formula & space group & case & method & remark & volume [Å³ per atom] & experimental value \\
\hline
Ru2La3Ge3 & C2/m & -2% biaxial strain in the (010) plane & r²SCAN+D3(BJ) & - & 22 & - \\
C10H10O4S2 & P-1 & at 6 GPa & r²SCAN+D3(BJ) & - & 8 & C10H10O4S2 (P-1) at ambient pressure: volume = 10.29 Å³/atom (296 K, diffraction) \\
Sn2Cu2Rb3Cs & Pm & - & PET-OMat-S (machine-learned potential) & - & 41 & - \\
Zr2PdAu3 & P4mm & - & DFT (PBEsol) & - & 18 & - \\
tetragonal WNiSr2O6 & - & -2% uniaxial strain along [001] & r2SCAN meta-GGA & - & 12 & unstrained WNiSr2O6 (I4/m): volume = 12.22 Å³/atom (diffraction) \\
SnSb2O6 & C2/c & -2.4% biaxial strain in the (001) plane & MACE-MPA-0 (machine-learned potential) & - & 13 & - \\
Ga2Al2NAs3 & P3m1 & - & DFT (PBEsol) & - & 20 & - \\
C2N2S & Pbca & +1% biaxial strain in the (100) plane & r²SCAN+D3(BJ)-ATM & - & 17 & unstrained C2N2S (Pbca): volume = 18.88 Å³/atom (diffraction) \\
MgIn7La4Pt2Li2 & P1 & -0.5% biaxial strain in the (001) plane & r2SCAN meta-GGA & - & 24 & - \\
YLuCl2Br4 & C2 & +1.5% biaxial strain in the (001) plane & PET-MAD-S 1.6+D3(BJ) (machine-learned potential) & - & 34 & - \\
Ga3Ir2Mg2 & C2/m & +2.4% biaxial strain in the (001) plane & PET-OMat-S (machine-learned potential) & - & 18 & - \\
BiIn4 & P-3m1 & - & DFT (PBEsol) & - & 27 & - \\
Al2CuAg3 & Amm2 & - & DFT (PBEsol) & - & 15 & - \\
weberite-type Ag2Te2O7 & - & +1.5% biaxial strain in the (001) plane & r2SCAN meta-GGA & - & 13 & - \\
Al2ZnB6 & P63/mmc & - & SevenNet-0 (machine-learned potential) & - & 9 & - \\
GaPt2Cr & P4/mmm & - & r2SCAN meta-GGA & - & 15 & - \\
PbGa2Y3Ge & Cm & - & HSE06 hybrid DFT & - & 24 & - \\
AlIrLu & P-62m & - & TM & - & 18 & - \\
C7H9N & C2/c & at 3 GPa & r²SCAN+D3(BJ) & doubtful: the cell isn't fully relaxed & 7 & C7H9N (C2/c) at ambient pressure: volume = 9.41 Å³/atom (150 K, diffraction) \\
Co2NiSn & P4/mmm & - & r2SCAN meta-GGA & doubtful: it relaxed to a cell whose proportions differ from the given one's by over 8% & 13 & - \\
Lu2TaNbO8 & P2 & - & r2SCAN meta-GGA & - & 12 & - \\
IrCaO3 & P6322 & - & HISS & - & 13 & IrCaO3 (Cmcm): volume = 11.31 Å³/atom (293 K, diffraction) \\
ZnCd4S3Se2 & R3m & - & DFT (PBEsol) & - & 25 & - \\
Al2Co3 & R-3m & +0.8% uniaxial strain along [0001] & DFT (PBEsol) & - & 12 & - \\
In5CoFe4 & P4/mmm & - & SevenNet-l3i5 (machine-learned potential) & - & 16 & - \\
LiCrTe2 & R-3m & - & HSE06 hybrid DFT & - & 29 & - \\
SnReMo2S8 & Amm2 & - & r²SCAN+D3(BJ) & - & 19 & - \\
COSe & R3m & - & r²SCAN+D4 & - & 23 & - \\
Ga5AlCu2La2 & Amm2 & -1.2% uniaxial strain along [001] & r²SCAN+D3(BJ)-ATM & - & 19 & - \\
Ti5TeS3 & Cm & - & PET-MAD-S 1.6 (machine-learned potential) & - & 17 & - \\
Ir2Fe & C2/m & spins parallel & DFT (PBEsol) & - & 13 & - \\
orthorhombic BeSiN2 & - & -1.5% biaxial strain in the (001) plane & PET-OMAD-S (machine-learned potential) & - & 8 & unstrained BeSiN2 (Pna21): volume = 8.36 Å³/atom (diffraction) \\